Calculated properties

Cs₂InBr₅ [P4/mmm]
functional: PBEsol+D3
calculated band gap: 1.5 eV

Mn₃C (trimanganese carbide) [Pnma]
functional: r2SCAN
remark: doubtful: it includes the strain energy of another functional's geometry
formation energy: 0.2 eV/atom
experiment: formation enthalpy -15.1 kJ/mol (298 K)

LuPtAl(100) surface [Pnma], 10.0 Å slab
functional: r2SCAN+SOC
remark: doubtful
density of states within about 0.2 eV of the Fermi level: 0.510 states/eV per atom

Ti₂TaSiGe₅ [C2]
functional: r2SCAN
formation energy: -0.4 eV/atom

SrSnS₂ [Cm]
functional: PBEsol
calculated band gap: 0.2 eV

SnO2 [P-3m1]
functional: optB88-vdW
volume: 14 Å³/atom
experiment: SnO2 (P42/mnm): volume 11.91 Å³/atom (diffraction)

Ga₃N₂P [Cm]
functional: HSE06
calculated widest gap near the Fermi level: 1.042 eV
calculated gap between filled and empty levels: 1.042 eV

GaCl [C2/m], sheet, 1 layer
functional: r2SCAN+D4
mean electron effective mass: 0.10 m_e